Calculated properties

Compound & Symmetry & System & Functional & Remark & Result & experiment \\
\hline
orthorhombic ZnSr3O4 & Amm2, no. 38 & - & LDA & doubtful: it includes the strain energy of another functional's geometry & formation energy per atom -2.46 eV atom⁻¹ & - \\
cubic PtTa & Pm-3m, no. 221 & - & r²SCAN+rVV10 & - & formation energy per atom -0.30 eV atom⁻¹ & - \\
Cd7HgSeTe7 & Pmm2 & - & HSE & - & formation energy per atom -0.56 eV atom⁻¹ & - \\
orthorhombic CoSrF4 & Cmcm, no. 63 & - & HSE & - & magnetic moment 0.50 μB/atom & - \\
tetragonal CsHI2 & I4/mcm, no. 140 & -1.5% strain along the [100] axis, no transverse cell relaxation & RS-DDH & - & calculated smallest direct gap 5.957 eV & - \\
tetragonal Hf5Se4 & I4/m, no. 87 & - & r²SCAN-L & - & density of states within about 0.2 eV of the Fermi energy 0.452 states/eV per atom & - \\
cubic LiO (lithium peroxide) & F-43m, no. 216 & - & MACE-MPA-0 (machine-learned potential) & - & formation energy per atom -1.00 eV atom⁻¹ & Li2O2 (P63/mmc): formation enthalpy -634.1 kJ/mol (298 K, Kubaschewski thermochemical tables) \\
monoclinic C7H4BrNS & P2_1, no. 4 & at 3 GPa & optB88-vdW & - & harmonic average of the effective mass of holes over crystal directions 2.408 m_e & - \\
trigonal Ti2HfTe6 & P-31m, no. 162 & biaxially strained by -1.2% in the (0001) plane & r²SCAN+D3(BJ) & - & V/N 27.8 A^3/atom & - \\
YTaN2O & P3221 & - & HLE17 & - & average electron effective mass 0.55 m_e & - \\
monoclinic CrAg3H6 & C2/m, no. 12 & - & PET-OMat-S (machine-learned potential) & doubtful: it relaxed to a cell whose proportions differ from the given one's by over 8%; without LO-TO splitting & top zone-centre optical mode 1606 cm-1 & - \\
orthorhombic Cs4Au2PBi & Amm2, no. 38 & - & GGA-PBEsol & - & calculated smallest direct gap 1.074 eV & - \\